DFT-PBEsol run on magnesiochromite (MgCr₂O₄) finished: lattice parameter a = 8.291 Å [experiment: a = 8.334 Å (spinel)]
r²SCANh run on Zn₃In₂S₆ (P3m1), r2SCAN+rVV10 optimized structure finished: computed VBM–CBM gap = 0.80 eV [experiment: band gap = 2.8 eV (optical absorption)]
PBEsol with its own U and V run on PbFe12O19 (P63/mmc), on the r2SCAN+U structure finished: spin magnetic moment of Fe = 3.90 μ_B
hybrid DFT (HSE06) run on BiO(IO₃) (Pca2₁) finished: computed VBM–CBM gap = 3.82 eV [experiment: band gap = 3.0 eV (powder, UV-vis diffuse reflectance)]
AM05 run on CeCoIn5 (P4/mmm) finished: net magnetic moment μ = 0.00 μ_B/atom
vdW-DF3-opt2 run on YCu₂ (Imma) finished: modulus of elasticity in shear (isotropic) = 23.1 GPa, Young's modulus (isotropic average) = 63.7 GPa, aggregate Poisson's ratio = 0.382, elastic stiffness c11 = 136 GPa, elastic stiffness c12 = 63.5 GPa, elastic stiffness c13 = 94.0 GPa
LAK run on cubic perovskite TlMnCl₃ (Pm3̄m) finished: lattice parameter a = 5.057 Å [experiment: a = 5.025 Å (X-ray powder photographs)]
DFT (r2SCAN) run on H-phase Ti₂AlC finished: modulus of elasticity in shear (isotropic) = 124 GPa, Young's modulus (isotropic average) = 290 GPa, aggregate Poisson's ratio = 0.174, elastic stiffness c11 = 326 GPa, elastic stiffness c12 = 66.8 GPa, elastic stiffness c13 = 63.6 GPa [experiment: shear modulus = 116 GPa (ceramic), Young's modulus = 277 GPa (MAX phase), Poisson's ratio = 0.19 (polycrystal, ultrasonic speeds of sound)]
B3LYP run on BiTaO4 (Pnna) finished: optical dielectric constant = 4.89
SCAN run on alpha′-Ga₂S₃ (Cc) finished: lattice parameter a = 11.210 Å, b = 6.450 Å, lattice parameter c = 7.051 Å, β = 121.10 deg [experiment: a = 11.117 Å (monoclinic ordered metal-deficient zinc blende, Cc setting, powder XRD, on the paper's own axes)]
vdW-DF-cx run on sylvanite (AgAuTe₄) finished: ΔEf = -0.05 eV atom⁻¹
BEEF-vdW run on CeNi2Al3 (P6/mmm) finished: lattice parameter a = 5.304 Å, lattice parameter c = 4.056 Å [experiment: a = 5.329, c = 4.052 Å (polycrystal, powder X-ray diffraction)]
PBE+D3 run on KTaO3 (Pm-3m) (remark: the highest of several) finished: wavenumber of the LO mode at the zone centre = 782 cm-1
B3LYP run on cubic KZnF₃ finished: optical dielectric constant = 2.18 [experiment: electronic permittivity = 2.17 (single crystal, infrared reflectivity at room temperature)]
DFT (r2SCAN) run on CsCl-type CsAu finished: lattice parameter a = 4.274 Å [experiment: a = 4.263 Å (X-ray diffraction)]
r²SCAN-L run on orthorhombic SiS2 (Ibam) finished: lattice parameter a = 5.732 Å, b = 9.771 Å, lattice parameter c = 5.555 Å [experiment: a = 5.564 Å (structure determination, on the paper's own axes)]
r²SCANh run on K2Mo2O7 (P-1) finished: computed minimum direct energy gap = 4.71 eV
vdW-DF-cx run on Bi₂O₂Se (I4/mmm) finished: lattice parameter a = 3.885 Å, lattice parameter c = 12.174 Å [experiment: a = 3.88, c = 12.16 Å (tetragonal layered)]
MS2 run on hcp Ho (P6₃/mmc) finished: volume per atom = 30.0 A^3/atom [experiment: volume = 31.12 Å³/atom (diffraction)]
SCAN run on K₂PdSe₁₀ (Pbam) finished: lattice parameter a = 8.390 Å, b = 16.604 Å, lattice parameter c = 11.152 Å
DFT-PBE run on cotunnite-type SrH2 (Pnma) finished: volume per atom = 14.9 A^3/atom [experiment: volume = 14.93 Å³/atom (293 K, diffraction)]
r²SCANh run on hexagonal YSi₂ finished: ΔEf = -0.53 eV atom⁻¹
SCAN run on zinc blende GaAs (F4̄3m) finished: modulus of elasticity in shear (isotropic) = 47.1 GPa, Young's modulus (isotropic average) = 116 GPa, aggregate Poisson's ratio = 0.233, elastic stiffness c11 = 117 GPa, elastic stiffness c12 = 50.3 GPa, elastic stiffness c13 = 50.3 GPa [experiment: shear modulus = 48.8 GPa (zincblende, isotropic polycrystal average), Young's modulus = 116 GPa, Poisson's ratio = 0.25, C11 = 118.8 GPa (single crystal, 300 K), C12 = 53.7 GPa (cubic, single crystal)]
QSGW run on LiGaS2 (Pna21), on the r2SCAN structure finished: computed VBM–CBM gap = 5.51 eV [experiment: optical gap = 4.02 eV (at 80 K, from a Tauc plot of absorption, on a single crystal)]